KSrBiF₆ in Cmcm by r2SCAN -> volume 16.3 A^3/atom
AcRu₂B₂ in Fddd by r2SCAN -> volume 15.7 A^3/atom
anatase TiO₂ by r2SCAN -> volume 11.4 A^3/atom [experiment: volume 11.37 Å³/atom (298 K, diffraction)]
KNaBi₂O₆ in R3 by r2SCAN -> volume 14.0 A^3/atom
UFe₂As₂ in I4/mmm, NM calculation by r2SCAN -> volume 15.0 A^3/atom
NaIrSe₂ in R-3m by r2SCAN -> volume 20.5 A^3/atom
TbCu4In in F-43m by r2SCAN -> volume 15.4 A^3/atom
vacancy-ordered double perovskite K₂TiCl₆ by r²SCAN+rVV10 -> volume 25.2 A^3/atom [experiment: volume 26.08 Å³/atom (diffraction)]
Cs₂SbBr₆ in Fm-3m by vdW-DF-cx -> volume 34.8 A^3/atom
La₂NdAl₆ in P6/mmm by r2SCAN -> volume 25.2 A^3/atom
Mg₂Pt₂SnSi in I-42d by r2SCAN -> volume 19.0 A^3/atom
Sr3Sn4Se7 in P1 by r2SCAN -> volume 30.0 A^3/atom
Cd(ClO₃)₂ in Fdd2 by r²SCAN+rVV10 -> volume 12.8 A^3/atom
Ni₂In₂Bi in P-3m1 by r2SCAN -> volume 20.6 A^3/atom
CsTaNbS₄ in Cmm2 by r2SCAN -> volume 24.8 A^3/atom
Tm₂Ni₄ZnIn in Pmm2 by PBEsol -> volume 15.9 A^3/atom
La3InB in Pm-3m by PBE -> volume 30.4 A^3/atom
Pb₂TeSe in R-3m by r²SCAN+rVV10 -> volume 31.4 A^3/atom
L10 PtZn in P4/mmm by PBE -> volume 14.6 A^3/atom [experiment: volume 14.40 Å³/atom (diffraction)]
ThCoP in P6₃/mmc by r2SCAN -> volume 18.0 A^3/atom
TlBiTe2 in R-3m by r2SCAN -> volume 35.7 A^3/atom
Ba₁₂Ni₇ in R-3m by r2SCAN -> volume 43.3 A^3/atom
KInO2 in R-3m by optB86b-vdW -> volume 14.6 A^3/atom
BH₂ in I4₁ by r²SCAN+rVV10 -> volume 7.1 A^3/atom
KLuTiO₄ in Pnma by r2SCAN -> volume 15.1 A^3/atom
AgSbO3 in Fd-3m by r2SCAN -> volume 13.6 A^3/atom [experiment: volume 13.44 Å³/atom (298 K, diffraction)]
NiRhBi2 in P-3m1 by r2SCAN -> volume 20.2 A^3/atom
Zr₂Te₂BrCl in Pmn2₁ by r²SCAN+rVV10 -> volume 27.4 A^3/atom
Tb₂Ni₂Cd₃ in Cmmm by r2SCAN -> volume 20.6 A^3/atom
K₂Cu₁₁S₇ in C2 by r2SCAN -> volume 17.2 A^3/atom
BaPr₄Ni₅ in Cmcm by r2SCAN -> volume 24.4 A^3/atom
ThInPo in Pnma by r2SCAN -> volume 31.7 A^3/atom